Simulation summary

Compound; Space group; Case; Theory; Calculated bandgap energy [eV]; experiment
rutile TiO2; P42/mnm; (001) surface, 8.8 Å film; HSE06; 4.06; bulk TiO2 (P42/mnm): band gap = 2.98 eV (powder, diffuse reflectance)